Simulation summary

With rev-vdW-DF2, we obtain for HfPtS2Se2 in #8 (remark: without LO-TO splitting) a highest optical phonon frequency at Γ of 357 cm^-1.
Calculations on anticotunnite Li2O (ε_[010] = +0.5%, uniaxial) with r2SCAN (remark: without LO-TO splitting) yield a highest optical phonon frequency at Γ of 685 cm^-1. Experimentally, unstrained Li2O (antifluorite, Fm-3m) has a highest zone-centre phonon of 520 cm⁻¹ (powder, Raman spectroscopy).
With PBEsol, we obtain for SrPd2In5 in Immm (remark: without LO-TO splitting) a highest optical phonon frequency at Γ of 212 cm^-1.
Calculations on Co4ZrTaSi4 in #65 ((001) plane strained biaxially by +1.6%) with PET-MAD-S 1.6 (machine-learned potential) (remark: without LO-TO splitting) yield a highest optical phonon frequency at Γ of 523 cm^-1.
Calculations on BaMgZnGa2 in #119 (ε_[110] = -1%, uniaxial) with MACE-MPA-0 (machine-learned potential) (remark: without LO-TO splitting) yield a highest optical phonon frequency at Γ of 208 cm^-1.
Calculations on BaAg2SnS2Se2 in #5 ((001) plane strained biaxially by +1%) with PET-OMat-S+D3(BJ) (machine-learned potential) (remark: without LO-TO splitting) yield a highest optical phonon frequency at Γ of 328 cm^-1.
Calculations on CuHg2GaTeS3 in #1 with MACE-MPA-0 (machine-learned potential) (remark: without LO-TO splitting) yield a highest optical phonon frequency at Γ of 282 cm^-1.
With r2SCAN, we obtain for Lu4N2O3 in #12 (remark: without LO-TO splitting) a highest optical phonon frequency at Γ of 720 cm^-1.